Calculated properties

Q: What does PET-OMat-S (machine-learned potential) give for ordered NiGa$_{0.5}$Al$_{0.5}$ [Fm$\bar{3}$m]?
A: The V/N is 12.1 Å3/atom.

Q: What does GW (G0W0@PBE) give for magnesium silicon nitride [P3m1] ((0001) plane strained biaxially by +1.5%, remaining dimensions unchanged)?
A: The theoretical E$_{g}$^dir is 2.532 eV.
As measured, MgSiN2 (Pna21) has a smallest direct gap of 6.35 eV (film, optical transmittance).

Task: estimate the r²SCAN result for rhombohedral vanadium sesquioxide (-3% isotropic strain within the (10$\bar{1}$0) plane) (remark: doubtful: the cells may be in different spin or electronic states, so their differences needn't come from the stated change).
Answer: electronic density of states near the Fermi level (within about 0.2 eV) 0.420 states/eV per atom, spin polarization ratio near the Fermi energy 60.88 % and largest local spin magnetic moment μ$_{spin}$ 1.860 Bohr magnetons
In experiments on unstrained V2O3 (R-3c), the ordered moment is 1.2 μB (for V).

Q: What does AM05 give for HfNbO4 [I41/a] (remark: doubtful)?
A: The electronic density of states near the Fermi level (within about 0.4 eV) is 0.624 states/eV per atom.

Q: What does GGA-PBE give for Zn$_{3}$S$_{2}$Se [P3m1]?
A: The directional harmonic mean hole mass ⟨1/m$_{h}$*⟩⁻¹ is 0.373 m0.

Task: estimate the PET-OMat-S (machine-learned potential) result for Fe$_{3}$Ni$_{5}$ [Pmm2] (-1% isotropic strain within the (001) plane).
Answer: V/N 11.0 Å3/atom

Q: What does LAK give for Ca$_{2}$CdGeO$_{5}$ [Pmm2] (applied [100]–[001] shear of +4.5%)?
A: The theoretical E$_{g}$^dir is 2.111 eV.

Task: estimate the GGA-PBE result for ordered Hf$_{0.25}$Ti$_{0.75}$N [C2/m] (+4.5% isotropic strain within the (001) plane).
Answer: theoretical energy band gap 0.00 eV

Q: What does PET-MAD-S 1.6 (machine-learned potential) give for aluminum sulfide [R$\bar{3}$c] (-3% isotropic strain within the (0001) plane)?
A: The E$_{strain}$ is 23.26 meV per atom and the mean in-plane stress σ$_{∥}$ (positive = tensile) is -7.436 GPa.

Q: What does GGA-PBEsol give for CrB [Cmcm]?
A: The electronic density of states near the Fermi level (within about 0.2 eV) is 0.669 states/eV per atom and the mean carrier speed at the Fermi energy is 3.396 10⁵ m/s.

Q: What does GGA-PBE give for Mn$_{6}$RuPdN$_{2}$ [P4/mmm] (remark: doubtful)?
A: The net magnetization is 1.20 μB per atom.

Q: What does r²SCAN give for ordered Ba$_{0.5}$Sr$_{0.5}$ZrO$_{3}$ [P4/mmm] (6 GPa)?
A: The theoretical energy band gap is 3.81 eV.

Q: What does r2SCAN+D4 give for LiAg$_{2}$ [Fd$\bar{3}$m]?
A: The electronic density of states near the Fermi level (within about 0.2 eV) is 0.311 states/eV per atom.

Task: estimate the r²SCAN result for Mn$_{3}$SbF$_{12}$ [Im$\bar{3}$m].
Answer: net magnetization 0.88 μB per atom

Q: What does PBE+D3(BJ) give for PbZnI4 [R-3m]?
A: The electron effective mass m* is 0.40 m0.

Q: What does MACE-MPA-0+D3(BJ) (machine-learned potential) give for sodium disilicate [P4/mmm] (-1% isotropic strain within the (100) plane)?
A: The V/N is 9.6 Å3/atom.
In experiments on unstrained Na2Si2O5 (P21/c), the volume is 13.64 Å³/atom (diffraction).

Q: What does GGA-PBE give for KMoS2 [P-1] (+2% uniaxial strain along [100])?
A: The electron effective mass m* is 0.66 m0.

Q: What does WC give for Co7Si4 [P-6m2] (no spin) (remark: doubtful: it includes the strain energy of another functional's geometry)?
A: The total energy with respect to the ferromagnetically initialised solution is 4.83 meV per Co atom.

Q: What does LDA give for ordered Sn$_{0.5}$Ge$_{0.5}$P [I$\bar{4}$2d] (remark: doubtful: it includes the strain energy of another functional's geometry)?
A: The E$_{form}$ is 0.14 eV per atom.

Q: What does GGA-PBE give for InLiO [P4/mmm]?
A: The ρ is 5.510 g cm⁻³, the ⟨d$_{NN}$⟩ is 2.182 Å, the lattice parameter a is 3.029 Å, the lattice parameter c is 4.525 Å and the ⟨d$_{NN}$⟩ (Li site, 2-fold coordination) is 2.142 Å.

Q: What does GGA-PBEsol give for NaCl-type tin selenide?
A: The V/N is 26.4 Å3/atom.
Experiment gives it a volume of 27.27 Å³/atom (diffraction).

Q: What does GGA-PBEsol give for TiMoGeSi$_{3}$ [C2] (-0.75% isotropic strain within the (001) plane)?
A: The d$_{max}$ from Ge to its first coordination shell is 2.764 Å and the strain perpendicular to the (001) plane is 0.419 %.

Task: estimate the GGA-PBE result for B2NSb [P3m1] (+2% biaxial strain in the (0001) plane, other dimensions held).
Answer: electronic DOS g(E$_{F}$) 0.234 states/eV per atom, E$_{strain}$ 7.504 meV per atom and mean in-plane stress σ$_{∥}$ (positive = tensile) 4.926 GPa

Q: What does SevenNet-l3i5 (machine-learned potential) give for lithium bifluoride [R$\bar{3}$m]?
A: The E$_{form}$ is -2.34 eV per atom.
In experiments on it, the formation enthalpy is -945.3 kJ/mol (298 K).